Crystal; Space group; Method; Minimum vertical gap Eg,dir in qsGW [eV]; experiment
ordered GaSb₀.₅As₀.₅; I4̄2d; QSGW; 1.30; GaSb0.5As0.5 (alloy, F-43m): band gap = 0.81 eV
HfGeTe₄; Cmc2₁; QSGW; 0.91; -
In₂GeTe; I4̄2d; QSGW; 0.61; -
ZnInAsSe; R3m; QSGW; 1.49; -
Rb₂CuTaS₄; Fddd; QSGW; 4.71; -
fluoranil; P2₁/c; QSGW; 5.68; -
tin sesquioxide; R3̄; QSGW; 4.94; -
In₂SnTe; I4̄2d; QSGW; 0.31; -
Ag₂GeTe₂Se; Cmc2₁; QSGW; 0.96; -
aluminum antimonide; -; QSGW; 2.74; smallest direct gap = 2.3 eV (zincblende, 0 K, at zone centre)
Tl₂ZrTe₃; P2₁/m; QSGW; 0.81; -
scheelite scandium vanadate; -; QSGW; 4.94; ScVO4 (I41/amd): optical gap = 3.49 eV (77 K, lowest band of the luminescence excitation spectrum)
Ag₂HgGeTeS₃; Cm; QSGW; 1.26; -
Ge₂SiO₆; Ibam; QSGW; 9.32; -
AgHg2GaS4; I-42m; QSGW; 1.65; -
InAsSe; Pnma; QSGW; 1.52; -
Ag₃Hg₂In₃Te₈; P4̄; QSGW; 0.90; -
Ag₂InAlSe₄; I4̄; QSGW; 2.31; -